Computed values

[DFT (PBEsol)] GaSe, sheet: calculated band gap = 2.1 eV
[GW (G0W0@PBEsol)] rhombohedral GaAlN₂ [R3m, rhombohedral]: calculated band gap = 4.1 eV
[HSEsol] orthorhombic Ba₂ZrTiO₆ [Amm2, orthorhombic]: calculated band gap = 4.3 eV [measured: Ba2ZrTiO6 (alloy, Pm-3m): band gap = 3.3 eV (diffuse reflectance)]
[r2SCAN+rVV10] tetragonal W₅Ge₃ [I4/mcm, tetragonal]: calculated band gap = 0.0 eV
[HSE06@PBE] PbO [Pmn21]: calculated band gap = 2.6 eV [measured: PbO (P4/nmm): band gap = 1.94 eV (300 K, optical absorption)]
[hybrid DFT (HSE06)] tetragonal Pb₂HfTiO₆ [P4/mmm, tetragonal], under 5 GPa pressure: calculated band gap = 2.9 eV
[DFT (PBEsol)] tetragonal Na₅Cl₄Br [I4/mmm, tetragonal], at the lattice parameters of Ag₅Cl₄Br: calculated band gap = 5.0 eV
[hybrid DFT (HSE06)] monoclinic Y₂ScInN₄ [P2/m, monoclinic]: calculated band gap = 1.8 eV
[HSE06@PBE] monoclinic Zn₄GeS₆ [Cc, monoclinic]: calculated band gap = 2.3 eV
[PBEsol0] trigonal LaBiGa₂O₆ [P3̄m1, trigonal]: calculated band gap = 4.0 eV
[DFT (PBEsol)] LaYGa2O6 [P4/mmm]: calculated band gap = 3.0 eV
[HSE06@PBE] monoclinic Ge₂SiN₄ [Cc, monoclinic], +2.25% shear, axes [010] and [001]: calculated band gap = 4.1 eV
[revPBE] trigonal Ga₃Al₃P₅As [P3m1, trigonal]: calculated band gap = 1.4 eV
[HSE06@PBE] InS, 2D sheet, -1.5% in-plane uniaxial strain perpendicular to the shortest lattice vector: calculated band gap = 2.5 eV
[HSEsol] monoclinic HfO2 [P21/c]: calculated band gap = 5.5 eV [measured: band gap = 5.9 eV]
[PBE0@PBE] orthorhombic MgZnHgTe₃ [Imm2, orthorhombic], +2% equibiaxial strain in (001), other strain components zero: calculated band gap = 2.0 eV